First-principles data

Q: What does r2SCAN+D3(BJ) give for a sheet of PbO in Pmn21 (1 layer) (remark: doubtful: it includes the strain energy of another functional's geometry)?
A: The ΔHf is -1.24 eV atom⁻¹.

Q: What does GGA-PBE give for K2NiAs2 in Cmcm (remark: doubtful: it includes the strain energy of another functional's geometry)?
A: The ΔHf is -0.38 eV atom⁻¹.

Q: What does GGA-PBEsol give for cubic RuTi in #221 (remark: doubtful: it includes the strain energy of another functional's geometry)?
A: The ΔHf is -0.73 eV atom⁻¹.
Measurements on RuTi (Pm-3m) find a formation enthalpy of -154 kJ/mol (calorimetry).

Task: estimate the GGA-PBEsol result for trigonal In₄Li₅ in #164.
Answer: ΔHf -0.33 eV atom⁻¹

Task: estimate the PET-OMAD-S (machine-learned potential) result for WTe2 in Pmn21 (remark: doubtful: it includes the strain energy of another functional's geometry).
Answer: ΔHf -0.07 eV atom⁻¹
When WTe2 (Pmn21) is measured, the formation enthalpy is -38 kJ/mol (single crystal, 298.15 K, fluorine combustion calorimetry).

Task: estimate the PET-OMat-S (machine-learned potential) result for trigonal C₄PbSi₃ in #156.
Answer: ΔHf 0.37 eV atom⁻¹

Task: estimate the r²SCAN result for HfWO5 in Pmma (remark: doubtful: it includes the strain energy of another functional's geometry).
Answer: ΔHf -2.89 eV atom⁻¹

Q: What does PET-OMat-S (machine-learned potential) give for orthorhombic CHfN₂Ti₂ in #44?
A: The ΔHf is -1.51 eV atom⁻¹.